B2 ruthenium aluminide, uniaxially strained by -2.4% along [001] by DFT (PBEsol) => volume per atom 13 Å³ per atom; vs measured: unstrained RuAl (Pm-3m): volume = 13.39 Å³/atom (diffraction)
Cu$_2$SnTe$_3$ (space group #44), biaxially strained by +1.6% in the (001) plane by DFT-LDA => average DOS within approximately ±0.2 eV of the Fermi level 0.138 states/eV per atom, strain-induced change in total energy 2.813 meV/atom, half-trace of the in-plane stress tensor (compression negative) 0.997 GPa
In5GaP4Sb2 (space group P3m1) by r2SCAN meta-GGA => lattice parameter along the a axis 4.271 Å, c-axis length 21.10 Å, D$_{calc}$ 5.037 g/cm³, mean NN distance 2.559 Å
B1 titanium monocarbide by HSE06 hybrid DFT => volume per atom 10 Å³ per atom; vs measured: volume = 10.13 Å³/atom (diffraction)
SrMnGe (space group P4/nmm) by AM05 => average DOS within approximately ±0.2 eV of the Fermi level 0.646 states/eV per atom, spin polarization P close to the Fermi level -34.23 %, largest local spin magnetic moment μ$_{spin}$ 2.245 μB; vs measured: ordered moment = 3.29 μB (powder, for Mn, neutron diffraction)
Pt₂FeCr (space group No. 119) by r2SCAN meta-GGA => D$_{calc}$ 14.52 g/cm³, mean NN distance 2.687 Å, lattice parameter along the a axis 3.800 Å, c-axis length 7.890 Å, Cr-site bond length averaged over the 12 nearest neighbours 2.722 Å
ZnMnP (space group P4/nmm) by DFT-LDA (remark: doubtful: it includes the strain energy of another functional's geometry) => formation energy -0.3 eV per atom
Al$_3$Cu$_3$NbTa (space group #99), biaxially strained by +3% in the (001) plane by r²SCAN+D3(BJ)-ATM => calculated energy gap 0.0 eV
BaCdOSe (space group #186) by DFT (PBEsol) (remark: doubtful: two programs disagree under PBEsol) => hole effective mass m$_h$* harmonically averaged over directions 0.405 m₀
In6Al2N5As3 (space group Cm) by DFT-LDA (remark: doubtful: it includes the strain energy of another functional's geometry) => formation energy -0.3 eV per atom
Al$_2$As$_2$InSb (space group #156) by r2SCAN meta-GGA => volume per atom 27 Å³ per atom
A15 IrTi$_3$, biaxially strained by +2.4% in the (001) plane by r2SCAN meta-GGA => average DOS within approximately ±0.2 eV of the Fermi level 1.125 states/eV per atom, strain-induced change in total energy 2.035 meV/atom, half-trace of the in-plane stress tensor (compression negative) 1.671 GPa
NbW3Ti2C3 (space group P3m1) by DFT (PBEsol) => elastic modulus C$_{33}$ 476.3 GPa, elastic modulus C$_{44}$ 110.8 GPa, ν (Hill average) 0.279, polycrystalline longitudinal sound velocity 6.210 km/s, polycrystalline transverse sound velocity 3.441 km/s, Debye temperature Θ$_D$ from the average sound velocity 490.6 K
Sc4In2GaN7 (space group R3m) by r2SCAN meta-GGA => volume per atom 11 Å³ per atom
MnSnTl (space group #107) by MACE-MPA-0 (machine-learned potential) => elastic modulus C$_{11}$ 56.16 GPa, elastic modulus C$_{12}$ 26.18 GPa, elastic modulus C$_{13}$ 23.64 GPa, elastic modulus C$_{33}$ 33.31 GPa, elastic modulus C$_{44}$ -14.69 GPa
Cs$_2$LiMn$_2$NaTe$_4$ (space group #21) by PBEsol+U (remark: not the ground state) => hole effective mass m$_h$* harmonically averaged over directions 0.601 m₀, largest local spin magnetic moment μ$_{spin}$ 4.599 μB
Co$_3$Fe$_2$Ge (space group #164), uniaxial [0001] strain of -3%, laterally clamped by r2SCAN meta-GGA (remark: without LO-TO splitting) => highest-frequency Γ mode without LO–TO splitting 310 cm⁻¹
LaScO$_3$ (lanthanum scandate) (space group #74) by QSGW => calculated energy gap 6.7 eV; vs measured: LaScO3 (Pnma): band gap = 6.0 eV (onset of optical conductivity)
CsCl-type CoGa by HISS => average DOS within approximately ±0.2 eV of the Fermi level 0.246 states/eV per atom, mean Fermi speed 4.176 10⁵ m/s
Ca$_2$HgRh$_2$ (space group #71), same cell size and shape as Ca$_2$Rh$_2$Zn by optB88-vdW => calculated energy gap 0.0 eV
GeRu$_3$Si$_3$Zr$_2$ (space group #38) by DFT (PBEsol) => lowest zone-centre optic mode frequency (negative when imaginary) 45.59 cm⁻¹
NaBVO4 (space group I-4) by r²SCAN+D3(BJ) => formation energy -2.5 eV per atom
Zr2Sn (space group I4/mmm) by r2SCAN meta-GGA => average DOS within approximately ±0.2 eV of the Fermi level 0.532 states/eV per atom, mean Fermi speed 2.975 10⁵ m/s, polycrystalline shear modulus in the Voigt-Reuss-Hill approximation 53.56 GPa, isotropic Young's modulus in the Voigt–Reuss–Hill (VRH) scheme 138.2 GPa, elastic modulus C$_{11}$ 152.1 GPa, elastic modulus C$_{12}$ 109.7 GPa
AlCNbZr (space group #164) by DFT (PBEsol) => average DOS within approximately ±0.2 eV of the Fermi level 0.333 states/eV per atom, polycrystalline shear modulus in the Voigt-Reuss-Hill approximation 109.5 GPa, isotropic Young's modulus in the Voigt–Reuss–Hill (VRH) scheme 265.7 GPa, elastic modulus C$_{11}$ 301.9 GPa, elastic modulus C$_{12}$ 77.05 GPa, elastic modulus C$_{13}$ 92.62 GPa